DFT results

At the r2SCAN meta-GGA level, K$_{2}$(H$_{6}$TeO$_{6}$)(SeO$_{4}$) (C2/c) shows a band gap pressure coefficient of 61.3 meV/GPa, a theoretical ∂E$_{g}$/∂(ln V) of -1.59 eV, a theoretical volume deformation potential of the minimum direct band gap of -2.38 eV and a bulk modulus of 25.9 GPa.
At the r2SCAN meta-GGA level, copper vanadium oxide (Cu$_{3}$VO$_{6}$) (Cmc2$_{1}$) shows a band gap pressure coefficient of -21.5 meV/GPa, a theoretical ∂E$_{g}$/∂(ln V) of 1.04 eV, a theoretical volume deformation potential of the minimum direct band gap of 0.62 eV, a d ln M/d ln V of 0.10 and a bulk modulus of 48.5 GPa.
At the r2SCAN meta-GGA level, SrNbSi$_{2}$O$_{7}$ (C2) shows a band gap pressure coefficient of 2.8 meV/GPa, a theoretical ∂E$_{g}$/∂(ln V) of -0.39 eV, a theoretical volume deformation potential of the minimum direct band gap of 0.44 eV, a d ln M/d ln V of 0.07 and a bulk modulus of 139 GPa.
At the r2SCAN meta-GGA level, CaZnSiO$_{4}$ (Cmcm) shows a band gap pressure coefficient of 34.3 meV/GPa, a theoretical ∂E$_{g}$/∂(ln V) of -4.38 eV, a theoretical volume deformation potential of the minimum direct band gap of -4.17 eV and a bulk modulus of 128 GPa.
According to r2SCAN meta-GGA, Ruddlesden–Popper NaPrTiO$_{4}$ (remark: 4f levels left out) has a band gap pressure coefficient of 19.5 meV/GPa, a theoretical ∂E$_{g}$/∂(ln V) of -2.43 eV, a theoretical volume deformation potential of the minimum direct band gap of -3.37 eV and a bulk modulus of 125 GPa.
At the r2SCAN+rVV10 level, C$_{3}$H$_{16}$F$_{7}$N (P6$_{3}$) shows a band gap pressure coefficient of -70.0 meV/GPa, a theoretical ∂E$_{g}$/∂(ln V) of 0.85 eV, a theoretical volume deformation potential of the minimum direct band gap of 0.89 eV and a bulk modulus of 12.2 GPa.
At the r2SCAN meta-GGA level, zircon ScVO$_{4}$ shows a band gap pressure coefficient of 7.6 meV/GPa, a theoretical ∂E$_{g}$/∂(ln V) of -1.24 eV, a theoretical volume deformation potential of the minimum direct band gap of -1.24 eV and a bulk modulus of 164 GPa. Measurements on it find a bulk modulus of 178 GPa (zircon, 300 K, high-pressure powder XRD).
At the r2SCAN meta-GGA level, K$_{2}$Zn$_{3}$(SeO$_{3}$)$_{4}$ (C2/c) shows a band gap pressure coefficient of -32.0 meV/GPa, a theoretical ∂E$_{g}$/∂(ln V) of 0.98 eV, a theoretical volume deformation potential of the minimum direct band gap of 1.10 eV and a bulk modulus of 30.7 GPa.
According to r2SCAN meta-GGA, barium zinc oxide (Ba$_{2}$ZnO$_{3}$) (C2/c) has a band gap pressure coefficient of 100 meV/GPa, a theoretical ∂E$_{g}$/∂(ln V) of -5.46 eV, a theoretical volume deformation potential of the minimum direct band gap of -4.97 eV and a bulk modulus of 54.5 GPa.
At the r2SCAN+rVV10 level, barium strontium telluride (Ba$_{3}$SrTe$_{4}$) (Cmmm) shows a band gap pressure coefficient of -63.1 meV/GPa, a theoretical ∂E$_{g}$/∂(ln V) of 2.10 eV, a theoretical volume deformation potential of the minimum direct band gap of 2.10 eV and a bulk modulus of 33.3 GPa.
According to r2SCAN meta-GGA, NaYTiO4 (Pbcm) has a band gap pressure coefficient of 26.8 meV/GPa, a theoretical ∂E$_{g}$/∂(ln V) of -3.19 eV, a theoretical volume deformation potential of the minimum direct band gap of -3.19 eV and a bulk modulus of 119 GPa.
At the r2SCAN+rVV10 level, C10H10N6 (P-1) shows a band gap pressure coefficient of -94.8 meV/GPa, a theoretical ∂E$_{g}$/∂(ln V) of 0.97 eV, a theoretical volume deformation potential of the minimum direct band gap of 1.02 eV and a bulk modulus of 10.3 GPa.
According to r2SCAN+U, calcium hafnium vanadium oxide (Ca$_{2}$HfVO$_{6}$) (P2$_{1}$/c) has a band gap pressure coefficient of -8.8 meV/GPa, a theoretical ∂E$_{g}$/∂(ln V) of 1.59 eV, a theoretical volume deformation potential of the minimum direct band gap of 0.60 eV, a d ln M/d ln V of 0.37 and a bulk modulus of 181 GPa.
According to r2SCAN meta-GGA, SrSiF (R-3m) has a band gap pressure coefficient of 0.8 meV/GPa, a theoretical ∂E$_{g}$/∂(ln V) of -0.06 eV, a theoretical volume deformation potential of the minimum direct band gap of -2.24 eV and a bulk modulus of 65.1 GPa.
At the r2SCAN meta-GGA level, strontium lanthanum indium oxide (SrLaInO$_{4}$) (Pca2$_{1}$) shows a band gap pressure coefficient of 41.2 meV/GPa, a theoretical ∂E$_{g}$/∂(ln V) of -4.86 eV, a theoretical volume deformation potential of the minimum direct band gap of -4.86 eV and a bulk modulus of 118 GPa.
At the r2SCAN meta-GGA level, magnesium vanadium oxide (Mg$_{2}$V$_{2}$O$_{7}$) (C2/m) shows a band gap pressure coefficient of 3.1 meV/GPa, a theoretical ∂E$_{g}$/∂(ln V) of -0.34 eV and a bulk modulus of 111 GPa.
At the r2SCAN+rVV10 level, PS$_{3}$F (Pc) shows a band gap pressure coefficient of -143 meV/GPa, a theoretical ∂E$_{g}$/∂(ln V) of 1.65 eV, a theoretical volume deformation potential of the minimum direct band gap of 1.53 eV and a bulk modulus of 11.5 GPa.
According to r2SCAN+rVV10, CsI (Fm-3m) has a band gap pressure coefficient of 206 meV/GPa, a theoretical ∂E$_{g}$/∂(ln V) of -2.30 eV, a theoretical volume deformation potential of the minimum direct band gap of -2.30 eV and a bulk modulus of 11.2 GPa. Measurements on CsI (CsCl structure, Pm-3m) find a pressure slope of the gap of 180 meV/GPa (from exciton energy shift) and a bulk modulus of 11.9 GPa (from equation-of-state fit, high-pressure X-ray diffraction).
According to r2SCAN+rVV10, C$_{14}$H$_{20}$N$_{2}$O$_{10}$ (P-1) has a band gap pressure coefficient of -69.9 meV/GPa, a theoretical ∂E$_{g}$/∂(ln V) of 1.00 eV, a theoretical volume deformation potential of the minimum direct band gap of 0.70 eV and a bulk modulus of 14.3 GPa.
At the r2SCAN+rVV10 level, NbSeI (R3m) shows a band gap pressure coefficient of -41.8 meV/GPa, a theoretical ∂E$_{g}$/∂(ln V) of 1.92 eV, a theoretical volume deformation potential of the minimum direct band gap of 0.70 eV, a d ln M/d ln V of 0.56 and a bulk modulus of 45.9 GPa.
According to r2SCAN meta-GGA, intermetallic MgTiIrGa (F-43m) has a band gap pressure coefficient of 5.6 meV/GPa, a theoretical ∂E$_{g}$/∂(ln V) of -0.91 eV, a theoretical volume deformation potential of the minimum direct band gap of -2.12 eV and a bulk modulus of 162 GPa.
According to r2SCAN meta-GGA, SrMgSi (Pnma) has a band gap pressure coefficient of -35.1 meV/GPa, a theoretical ∂E$_{g}$/∂(ln V) of 1.56 eV, a theoretical volume deformation potential of the minimum direct band gap of 0.51 eV and a bulk modulus of 44.4 GPa.
At the r2SCAN+rVV10 level, SbSeBr (Pnma) shows a band gap pressure coefficient of -65.4 meV/GPa, a theoretical ∂E$_{g}$/∂(ln V) of 1.39 eV, a theoretical volume deformation potential of the minimum direct band gap of 0.06 eV and a bulk modulus of 21.2 GPa.
At the r2SCAN meta-GGA level, Sr6MgRu2O12 (C2/m) shows a band gap pressure coefficient of 1.4 meV/GPa, a theoretical ∂E$_{g}$/∂(ln V) of -0.18 eV, a d ln M/d ln V of 0.34 and a bulk modulus of 124 GPa.
According to r2SCAN+rVV10, C$_{8}$H$_{8}$CuN$_{2}$O$_{6}$ (P2$_{1}$/c) has a band gap pressure coefficient of -43.4 meV/GPa, a theoretical ∂E$_{g}$/∂(ln V) of 0.63 eV, a theoretical volume deformation potential of the minimum direct band gap of 0.63 eV and a bulk modulus of 14.6 GPa.
According to r2SCAN+rVV10, C$_{4}$H$_{12}$F$_{6}$N$_{10}$Si (P-1) has a band gap pressure coefficient of -28.2 meV/GPa, a theoretical ∂E$_{g}$/∂(ln V) of 0.68 eV, a theoretical volume deformation potential of the minimum direct band gap of 0.68 eV and a bulk modulus of 24.2 GPa.
According to r2SCAN+rVV10, C$_{13}$H$_{21}$NaO$_{4}$ (P1) has a band gap pressure coefficient of -55.9 meV/GPa, a theoretical ∂E$_{g}$/∂(ln V) of 0.62 eV, a theoretical volume deformation potential of the minimum direct band gap of 0.62 eV and a bulk modulus of 11.1 GPa.
According to r2SCAN meta-GGA, Sn(AsO$_{4}$)F (Pnma) has a band gap pressure coefficient of 47.7 meV/GPa, a theoretical ∂E$_{g}$/∂(ln V) of -1.85 eV, a theoretical volume deformation potential of the minimum direct band gap of -1.85 eV and a bulk modulus of 38.8 GPa.
According to r2SCAN+rVV10, BaAs2Se4 (Cc) has a band gap pressure coefficient of -241 meV/GPa, a theoretical ∂E$_{g}$/∂(ln V) of 5.03 eV, a theoretical volume deformation potential of the minimum direct band gap of 3.47 eV and a bulk modulus of 20.9 GPa.
At the r2SCAN meta-GGA level, cubic CdIn$_{2}$S$_{4}$ shows a band gap pressure coefficient of 83.4 meV/GPa, a theoretical ∂E$_{g}$/∂(ln V) of -6.14 eV, a theoretical volume deformation potential of the minimum direct band gap of -6.73 eV and a bulk modulus of 73.5 GPa. In experiments on it, the pressure slope of the gap is 70 meV/GPa (roughly, at room temperature, by optical absorption, on a single crystal) and the bulk modulus is 78 GPa (powder, high-pressure X-ray diffraction).
According to r2SCAN+rVV10, Ba$_{2}$Ca$_{2}$BiPO (I4mm) has a band gap pressure coefficient of -60.0 meV/GPa, a theoretical ∂E$_{g}$/∂(ln V) of 2.77 eV, a theoretical volume deformation potential of the minimum direct band gap of 2.77 eV and a bulk modulus of 46.2 GPa.
At the r2SCAN meta-GGA level, RbIn$_{3}$Cr$_{2}$O$_{8}$(OH)$_{6}$ (R-3m) shows a band gap pressure coefficient of -38.5 meV/GPa, a theoretical ∂E$_{g}$/∂(ln V) of 1.35 eV, a theoretical volume deformation potential of the minimum direct band gap of 1.36 eV and a bulk modulus of 35.1 GPa.